Simulation summary

Calculations on CoNiAl$_{2}$ (Pmma, #51) with LAK yield a density of states within about 0.2 eV of the Fermi level of 0.544 states/eV per atom.

Calculations on TaZrCo$_{4}$Mo$_{2}$ (P-4m2, #115) with GGA-PBEsol yield a density of states within about 0.2 eV of the Fermi level of 0.975 states/eV per atom.

With PBEsol+D3(BJ), we obtain for Hg$_{6}$ZnCd$_{5}$Se$_{4}$Te$_{8}$ (Fmm2, #42) (remark: doubtful: it includes the strain energy of another functional's geometry) a formation energy of -0.18 eV per atom.

With DFT-LDA, we obtain for LaMnTiSn$_{2}$ (I-4m2, #119) (remark: doubtful) a magnetic moment of 0.34 μB per atom.

With HSE06 hybrid DFT, we obtain for Mo$_{2}$IrAg$_{2}$Pt$_{3}$ (Pmm2, #25) (-1% uniaxial strain along [001]) a volume of 15.2 Å³ per atom.

With GGA-PBEsol, we obtain for Mn$_{2}$CoPb$_{3}$ (Cmmm, #65) a density of 11.29 g/cm³, a mean distance to the nearest neighbour of 2.726 Å, a lattice constant a of 5.413 Å, a lattice constant c of 4.575 Å and a mean distance from the Pb site to its 6 nearest neighbours of 2.750 Å.

With r2SCAN meta-GGA, we obtain for La$_{3}$MnFeSb$_{3}$O$_{14}$ (R-3m, #166) a formation energy of -2.48 eV per atom.

With GGA-PBEsol, we obtain for In$_{5}$GaP$_{6}$ (P3m1, #156) (+1% biaxial strain in the (0001) plane) a theoretical smallest direct gap of 0.369 eV.

With GGA-PBEsol, we obtain for MnHfF$_{6}$ (R-3, #148) a formation energy of -3.32 eV per atom.

With optB88-vdW, we obtain for CaTlO3 (Pm-3m) a lowest optical phonon at the zone centre (negative if imaginary) of -188.6 cm⁻¹.

Calculations on MnGaAl$_{3}$ (Imma, #74) (+1.5% biaxial strain in the (001) plane, other dimensions held) with GGA-PBEsol yield a density of states within about 0.2 eV of the Fermi level of 0.419 states/eV per atom, a spin polarisation near the Fermi level of 0.53 %, a largest spin moment on one atom of 0.761 μB and a mean in-plane stress, positive in tension of 3.792 GPa.

Calculations on Hf4NiGa (P4/mcc) with SevenNet-0 (machine-learned potential) yield an elastic constant C44 of 28.66 GPa, a Poisson's ratio (Hill average) of 0.396, a longitudinal speed of sound in a polycrystal of 3.535 km/s, a transverse speed of sound in a polycrystal of 1.466 km/s and an elastic Debye temperature of 185.2 K.

Calculations on Lu$_{3}$O (R-3c, #167) with r2SCAN meta-GGA yield a volume of 21.0 Å³ per atom.

With EAM (force field), we obtain for Co$_{3}$Cu$_{5}$ (Pmm2, #25) a volume of 11.7 Å³ per atom.

Calculations on TiAgF6 (P-1) with SevenNet-0 (machine-learned potential) (remark: doubtful: it relaxed to a cell whose proportions differ from the given one's by over 8%) yield a volume of 15.9 Å³ per atom. In experiments on it, the volume is 14.10 Å³/atom (diffraction).

With HSE06 hybrid DFT, we obtain for In$_{8}$P$_{7}$Sb (P-4m2, #115) a volume of 26.7 Å³ per atom.

With OFR2, we obtain for RuSe$_{4}$ (C2/m, #12) (+1.5% biaxial strain in the (001) plane) a density of states within about 0.2 eV of the Fermi level of 0.305 states/eV per atom.

With GGA-PBEsol, we obtain for NaLaTi$_{2}$O$_{6}$ (R3, #146) (remark: doubtful: the cell is unstable against strain in DFT) an elastic constant C11 of 276.6 GPa, an elastic constant C12 of 148.7 GPa, an elastic constant C13 of 82.10 GPa, an elastic constant C33 of 240.5 GPa and an elastic constant C44 of -43.95 GPa.

With HSE06 hybrid DFT, we obtain for PbTiO3 (R3c) a theoretical band gap of 3.28 eV.

Calculations on Sn$_{2}$GeSi$_{5}$ (Imm2, #44) with HSE06 hybrid DFT yield a theoretical band gap of 0.47 eV.

Calculations on Mg$_{5}$PdIn$_{2}$ (I4/mmm, #139) (+1% biaxial strain in the (001) plane) with mBEEF yield an energy relative to the unstrained cell of 0.934 meV/atom and a mean in-plane stress, positive in tension of 0.828 GPa.

Calculations on SnC$_{2}$N$_{2}$Se$_{2}$ (P-1, #2) with r2SCAN+rVV10 yield a hole mass (harmonic mean over directions) of 0.640 m_e.

With HSE06 hybrid DFT, we obtain for In$_{4}$AsPSb$_{2}$ (I-4, #82) (+0.75% shear strain between [001] and [110]) a theoretical smallest direct gap of 0.478 eV, an energy relative to the unstrained cell of 0.216 meV/atom and a shear stress of 0.285 GPa.

With r2SCAN+D3(BJ), we obtain for XeC$_{2}$O$_{4}$F$_{2}$ (C2/m, #12) (-4.5% biaxial strain in the (100) plane) a volume of 16.0 Å³ per atom.

Calculations on YbGaO3 (Pnma) with MACE-MPA-0 (machine-learned potential) (remark: without LO-TO splitting) yield a highest zone-center phonon of 624 cm⁻¹.

Calculations on Mg3BN3 (P4/mmm) (+0.5% uniaxial strain along [001]) with HSE06 hybrid DFT yield a theoretical smallest direct gap of 1.624 eV, an energy relative to the unstrained cell of 0.202 meV/atom and a uniaxial stress, positive in tension of 1.364 GPa.

With OFR2, we obtain for HgV2O6 (Amm2) a theoretical smallest direct gap of 1.256 eV.

Calculations on Nb7Co6 (R-3m) (-1% uniaxial strain along [1-100]) with GGA-PBEsol yield a density of states within about 0.4 eV of the Fermi level of 1.076 states/eV per atom, an energy relative to the unstrained cell of 1.582 meV/atom and a uniaxial stress, positive in tension of -3.189 GPa.

With DD-PBE0+SOC, we obtain for monoclinic Te2SbAsCl2 (Cm, monoclinic) (remark: doubtful: the k-points may have missed a band edge, or a crossing of bands) a theoretical smallest direct gap of 1.044 eV.

Calculations on Co$_{5}$PdGe$_{3}$ (Amm2, #38) with GGA-PBEsol yield a volume of 12.2 Å³ per atom.

Calculations on 4H-GaSe with r2SCAN+D3(BJ) yield a hole mass (harmonic mean over directions) of 0.309 m_e. Measurements on GaSe (P63mc) find a hole mass of 2.16 m_e (film, 1 layer, in the basal plane, room-temperature ARPES).

With GGA-PBEsol, we obtain for Sc$_{3}$CoPt$_{2}$ (P4/mmm, #123) (+1.5% biaxial strain in the (001) plane) (remark: doubtful) a magnetic moment of 0.08 μB per atom.